With DFT-PBEsol, we obtain for Zn2CuO3 (space group C2) an atomic volume of 11.6 A^3/atom. Calculations on Sn3SeTe2 (space group C2/m) with PET-OMat-S (machine-learned potential) yield an atomic volume of 31.1 A^3/atom. With DFT-PBE, we obtain for Co3HoBC3 (space group P63/m) an atomic volume of 10.3 A^3/atom. Calculations on MoNi6Si6 (space group P6/mmm) with optB86b-vdW yield an atomic volume of 11.8 A^3/atom. Calculations on hexagonal lanthanum(III) oxide (-1.5% (0001) biaxial strain) with DFT-PBEsol yield an atomic volume of 15.8 A^3/atom. As measured, unstrained La2O3 (Ia-3) has a volume of 18.62 Å³/atom (diffraction). Calculations on Cs4HFBr2 (space group Cmmm) with CHGNet 0.3.0+D3(BJ) (machine-learned potential) yield an atomic volume of 36.3 A^3/atom. With DFT-PBE, we obtain for monoclinic ZrO2 (space group P21/c) (+1.5% biaxial strain in the (001) plane) an atomic volume of 12.2 A^3/atom. Experimentally, unstrained ZrO2 (P21/c) has a volume of 11.73 Å³/atom (298 K, diffraction). Calculations on Zn2MgO3 (space group P3m1) (P3m1 configuration, 17% heteroatomic pairs) with rigid-ion Morse (force field) yield an atomic volume of 11.8 A^3/atom. With PET-OMat-S (machine-learned potential), we obtain for CoCrAs (space group P4/nmm) (+1.5% (001) biaxial strain) an atomic volume of 13.4 A^3/atom. With MACE-MPA-0 (machine-learned potential), we obtain for orthorhombic caesium lead bromide an atomic volume of 40.8 A^3/atom. In the lab, it shows a volume of 39.66 Å³/atom (293 K, diffraction). With PBE+U, we obtain for RbK5Mn2O7 (space group Pc) an atomic volume of 19.5 A^3/atom. With DFT (LDA), we obtain for WReS2Te2 (space group P-6m2) an atomic volume of 20.6 A^3/atom. Calculations on ordered Si0.875Ge0.125 (space group P-43m) with DFT (LDA) yield an atomic volume of 20.2 A^3/atom. Calculations on Ni5Pd2 (space group Immm) with MACE-MPA-0 (machine-learned potential) yield an atomic volume of 12.3 A^3/atom. Calculations on silicon(IV) selenide (space group P3121) with PET-OMat-S+D3(BJ) (machine-learned potential) yield an atomic volume of 24.5 A^3/atom. In the lab, SiSe2 (Ibam) shows a volume of 28.28 Å³/atom (diffraction). Calculations on NiCoRuSi6 (space group P3m1) (-2% [1-100] uniaxial strain) with SevenNet-l3i5 (machine-learned potential) yield an atomic volume of 13.6 A^3/atom.